| crystal | symmetry | system | theory | remark | result | experimental value |
|---|---|---|---|---|---|---|
| trigonal Ru2BiO6 | No. 162 | under biaxial strain of +1% in the (0001) plane | r2SCAN | - | lattice constant a 5.296 Å; lattice constant c 4.676 Å; density 7.412 g/cm³; mean distance to the nearest neighbour 2.006 Å; shortest distance from O to its first shell of neighbours 1.961 Å; longest distance from O to its first shell of neighbours 1.961 Å | - |
| cubic Ta5W3 | No. 229 | - | rev-vdW-DF2 | without LO-TO splitting | highest zone-center phonon 194 cm⁻¹ | - |
| monoclinic C4H4O2 | No. 4 | - | LDA | - | theoretical smallest direct gap 3.483 eV | - |
| 6R-TaSe2 | - | - | TPSS | - | density of states within about 0.2 eV of the Fermi level 0.619 states/eV per atom | - |
| monoclinic NbW2Mo4 | No. 12 | under 12 GPa | LDA | - | density of states within about 0.2 eV of the Fermi level 0.491 states/eV per atom | - |
| monoclinic C18H19F2FeN6O3S2 | No. 9 | - | rVV10 | doubtful | hole mass (harmonic mean over directions) 7.481 m_e | - |
| MnCo4In3 | R-3m | +1.5% biaxial strain in the (0001) plane, other dimensions held | r2SCAN | - | density of states within about 0.2 eV of the Fermi level 0.917 states/eV per atom; spin polarisation near the Fermi level -54.21 %; largest spin moment on one atom 3.710 μB | - |
| trigonal Mg2SnTe3 | No. 164 | - | r2SCAN | - | shear modulus (Hill average) 27.92 GPa; Young's modulus (Hill average) 70.09 GPa; elastic constant C11 82.23 GPa; elastic constant C12 28.88 GPa; elastic constant C13 31.61 GPa; elastic constant C33 81.25 GPa | - |
| Sc2Ni3Cu3 | R32 | - | SCAN+rVV10 | - | theoretical band gap 0.00 eV | - |
| monoclinic ZrNb4 | No. 12 | - | r2SCAN | - | volume 18.9 Å³ per atom | - |
| kesterite Cu2ZnSiS4 | I-4 | on the lattice of Cu2ZnGeS4 | r2SCAN+D3(BJ) | - | theoretical band gap 1.96 eV | unstrained Cu2ZnSiS4 (orthorhombic, wurtzite-derived, Pmn21): band gap = 3.25 eV |
| monoclinic Ti2MoS4Se2 | No. 8 | - | PBEsol+DMFT | - | largest lasting moment of a d shell in the paramagnet 0.460 μB; largest instantaneous moment of a d shell 1.842 μB; mass enhancement of the quasiparticles 1.245 | - |
| FePt3Co12 | P4/mmm | - | EAM (force field) | - | lowest optical phonon at the zone centre (negative if imaginary) 59.87 cm⁻¹ | - |
| cubic HfTiCl6 | No. 225 | - | PBEsol | - | magnetic moment 0.24 μB per atom | - |
| monoclinic Cu2HgSiS3Se | No. 8 | - | PBEsol | - | hole mass (harmonic mean over directions) 0.410 m_e; shear modulus (Hill average) 28.57 GPa; Young's modulus (Hill average) 76.62 GPa; Poisson's ratio (Hill average) 0.341; longitudinal speed of sound in a polycrystal 4.587 km/s | - |
| monoclinic Sr5O4Se | No. 12 | - | HSE06 | - | density 4.709 g/cm³; mean distance to the nearest neighbour 2.574 Å; lattice constant a 12.35 Å; lattice constant b 3.748 Å; lattice constant c 9.886 Å; β of the conventional cell 116.4 ° | - |
| trigonal Sr2AgHgBi2 | No. 156 | under biaxial strain of -1.5% in the (0001) plane | r2SCAN | - | volume 31.3 Å³ per atom | - |
| trigonal ZrNb2ReS8 | No. 156 | under +2.25% shear between [1-100] and [11-20] | vdW-DF2 | - | theoretical band gap 0.00 eV | - |
| monoclinic La4As2SbBi | No. 10 | +2.4% [100] uniaxial strain | PBEsol | - | theoretical band gap 0.00 eV | - |
| In2Ga4TeS3Se2 | Cm | +4.5% shear strain between [010] and [001] | PBEsol+D3(BJ) | - | theoretical smallest direct gap 1.177 eV | - |
| triclinic V2Pt2S6TeSe | No. 1 | opposite spins on successive (001) layers | r2SCAN+D3(BJ) | - | magnetic moment 0.00 μB per atom | - |
| Ta4Ni | I4/m | - | PET-OMat-S (machine-learned potential) | - | bulk modulus 195 GPa | - |
| monoclinic Rb3VCO8 | No. 8 | - | HSE06 | - | lattice constant a 9.345 Å; lattice constant b 9.682 Å; lattice constant c 5.905 Å; density 3.335 g/cm³; mean distance to the nearest neighbour 1.746 Å; β of the conventional cell 123.5 ° | - |
| hexagonal ZnTe | No. 181 | under 4 GPa | HSE06 | - | volume 24.4 Å³ per atom | ZnTe (F-43m) at ambient pressure: volume = 28.08 Å³/atom (diffraction) |
| Ta2SnSe4 | Imm2 | +2.4% biaxial strain in the (100) plane | r2SCAN | - | density of states within about 0.2 eV of the Fermi level 0.363 states/eV per atom; energy relative to the unstrained cell 8.173 meV/atom; mean in-plane stress, positive in tension 2.264 GPa | - |
| ScHfPb | P4/nmm | - | PET-MAD-S 1.6 (machine-learned potential) | - | elastic constant C44 25.48 GPa; Poisson's ratio (Hill average) 0.293; longitudinal speed of sound in a polycrystal 3.477 km/s; transverse speed of sound in a polycrystal 1.881 km/s; elastic Debye temperature 216.6 K | - |
| Sc6Ru4CuAu | I4/mmm | - | MACE-MPA-0 (machine-learned potential) | - | volume 17.3 Å³ per atom | - |
| cubic Cs3NaNb4O12 | No. 229 | - | SevenNet-0 (machine-learned potential) | - | lowest optical phonon at the zone centre (negative if imaginary) -294.6 cm⁻¹ | - |
| tetragonal Mn2Pt3Al | No. 99 | - | r2SCAN | - | magnetic moment 1.39 μB per atom | - |
| Au4NiGa | Cmmm | - | r2SCAN | - | density 15.99 g/cm³; mean distance to the nearest neighbour 2.684 Å; lattice constant a 3.952 Å; lattice constant b 11.71 Å; lattice constant c 4.111 Å; mean distance from the Ni site to its 12 nearest neighbours 2.760 Å | - |
| monoclinic PbIBr2 | No. 12 | - | HSE06+D3 | - | mean distance from the Pb site to its 4 nearest neighbours 2.715 Å | - |
| tetragonal Sc3RhCo2 | No. 139 | I4/mmm site ordering, fraction of unlike pairs = 56% | PBEsol | - | volume 15.2 Å³ per atom | - |